How well do first-principles methods describe A15 V3Al?

Lattice constant a. Calculations give 4.808 Å with PBE, 4.752 Å with PBEsol and 4.786 Å with r²SCAN. Experiment gives 4.85 Å (A15), 4.83 Å (X-ray powder diffraction) and 4.829 Å (A15).

Band gap. Calculations give 0.00 eV with WC, 0.00 eV with HSE06, 0.00 eV with optB86b-vdW, 0.00 eV with r2SCAN+rVV10, 0.00 eV with PBE, 0.00 eV with HSE12s, 0.00 eV with PBEsol+DMFT, 0.00 eV with LDA, 0.00 eV with SCAN, 0.00 eV with rMGGAC, 0.00 eV with AM05, 0.00 eV with PBEsol, 0.00 eV with r²SCAN and 0.00 eV with BEEF-vdW. Measurements give 0 eV (A15, a metal, no gap).